{"formula": "Sn3SeTe2", "sg": "P3m1", "case": "P3m1 order with 33% unlike pairs", "xc": "r²SCAN", "atomic volume [Å³/atom]": 31}
{"formula": "ZnSn₂MgTe₄", "sg": "P2/m, No. 10", "xc": "r²SCAN", "atomic volume [Å³/atom]": 29}
{"formula": "CaH₂", "sg": "P4₂/mnm, No. 136", "experimental value": "CaH2 (Pnma): volume = 11.98 Å³/atom (diffraction)", "xc": "SevenNet-0 (machine-learned potential)", "atomic volume [Å³/atom]": 16}
{"formula": "zinc-blende CdSe", "sg": "F-43m, No. 216", "case": "ε_biax = +1.6% in the (110) plane", "experimental value": "unstrained CdSe (P63mc): volume = 28.05 Å³/atom (diffraction)", "xc": "PBEsol", "atomic volume [Å³/atom]": 28}
{"formula": "Pt₈Mg", "sg": "I4/mmm, No. 139", "xc": "r²SCAN", "atomic volume [Å³/atom]": 15}
{"formula": "Al₃Ru₄Ti", "sg": "Cmcm, No. 63", "xc": "MACE-MPA-0 (machine-learned potential)", "atomic volume [Å³/atom]": 14}
{"formula": "CaSrS₂O₈", "sg": "R-3, No. 148", "xc": "PBEsol", "atomic volume [Å³/atom]": 13}
{"formula": "TiP-type HfAs", "sg": "P6₃/mmc, No. 194", "xc": "r²SCAN", "atomic volume [Å³/atom]": 20}
{"formula": "InScS₂", "sg": "R3m, No. 160", "case": "at 2 gigapascals", "xc": "HSE06", "atomic volume [Å³/atom]": 22}
{"formula": "C₆H₅N₃OS", "sg": "P2₁, No. 4", "case": "at 6 gigapascals", "xc": "rVV10", "atomic volume [Å³/atom]": 8}
{"formula": "Zn₄HgS₃Se₂", "sg": "Imm2, No. 44", "xc": "optPBE-vdW", "atomic volume [Å³/atom]": 23}
{"formula": "Co₂LaP", "sg": "Cmmm, No. 65", "case": "treated as non-magnetic", "xc": "PBEsol", "atomic volume [Å³/atom]": 16}
{"formula": "Mg₄RbSb₃", "sg": "P4/mmm, No. 123", "case": "uniaxial strain ∥ [001]: +1%", "xc": "PBEsol", "atomic volume [Å³/atom]": 31}
{"formula": "BiLi₃Se₄", "sg": "I-42m, No. 121", "xc": "PET-OMat-S (machine-learned potential)", "atomic volume [Å³/atom]": 27}
{"formula": "CuBaSF", "sg": "P4/nmm, No. 129", "xc": "LDA", "atomic volume [Å³/atom]": 18}
{"formula": "TaLi₃O₄", "sg": "I-43m, No. 217", "experimental value": "TaLi3O4 (C2/c): volume = 9.43 Å³/atom (293 K, diffraction)", "xc": "HSE06", "atomic volume [Å³/atom]": 9}
{"formula": "CuIr₃Zr₂Si₄", "sg": "P-4m2, No. 115", "case": "ε_biax = +1% in the (001) plane", "xc": "MACE-MPA-0 (machine-learned potential)", "atomic volume [Å³/atom]": 16}
{"formula": "Fe₃Si₂", "sg": "R-3m, No. 166", "case": "ε_biax = -2.25% in the (0001) plane", "xc": "r²SCAN", "remark": "doubtful", "atomic volume [Å³/atom]": 12}
{"formula": "In6N4PAs", "sg": "P3m1", "case": "+1% biaxial strain in the (0001) plane", "xc": "r²SCAN", "atomic volume [Å³/atom]": 19}
{"formula": "Mn3Fe6Co2Ni4", "sg": "P-1", "xc": "PBEsol", "remark": "doubtful", "atomic volume [Å³/atom]": 10}
{"formula": "ordered Sn₀.₆Si₀.₄", "sg": "R3m, No. 160", "case": "uniaxial strain ∥ [11-20]: -0.8%", "xc": "r²SCAN", "atomic volume [Å³/atom]": 29}
{"formula": "PbAuAgO₂", "sg": "C2/c, No. 15", "xc": "LDA", "remark": "doubtful: it relaxed to a cell whose proportions differ from the given one's by over 8%", "atomic volume [Å³/atom]": 16}
{"formula": "FeAsP", "sg": "P2/m, No. 10", "xc": "PBEsol", "atomic volume [Å³/atom]": 14}
{"formula": "Cu₅NiCo", "sg": "Cm, No. 8", "xc": "EAM (force field)", "atomic volume [Å³/atom]": 12}
{"formula": "ZnSrO₂", "sg": "Cmcm, No. 63", "experimental value": "ZnSrO2 (Pnma): volume = 13.90 Å³/atom (diffraction)", "xc": "PBEsol", "atomic volume [Å³/atom]": 14}
{"formula": "Co₆W", "sg": "I4/mmm, No. 139", "xc": "r²SCAN", "atomic volume [Å³/atom]": 12}
{"formula": "Al₃Fe₅", "sg": "Cmmm, No. 65", "case": "uniaxial strain ∥ [001]: -0.75%", "xc": "BEEF-vdW", "remark": "doubtful", "atomic volume [Å³/atom]": 12}
{"formula": "C₆H₆N₄O₂", "sg": "P-1, No. 2", "experimental value": "volume = 9.31 Å³/atom (153 K, diffraction)", "xc": "r²SCAN+D3(BJ)", "remark": "doubtful: the cell isn't fully relaxed", "atomic volume [Å³/atom]": 9}
{"formula": "ZnTi2O4", "sg": "Fd-3m", "case": "-1% biaxial strain in the (111) plane", "xc": "PBEsol", "atomic volume [Å³/atom]": 11}
{"formula": "Li₃Pt₃Ca₅Sr", "sg": "Cm, No. 8", "case": "at 0.5 gigapascals", "xc": "PBEsol", "atomic volume [Å³/atom]": 27}
{"formula": "scheelite VLuO₄", "case": "uniaxial strain ∥ [110]: +2%", "experimental value": "unstrained VLuO4 (I41/amd): volume = 12.80 Å³/atom (298 K, diffraction)", "xc": "PBEsol", "atomic volume [Å³/atom]": 11}
{"formula": "Ta3Ti3WIr5", "sg": "Cmm2", "xc": "HSE06", "atomic volume [Å³/atom]": 15}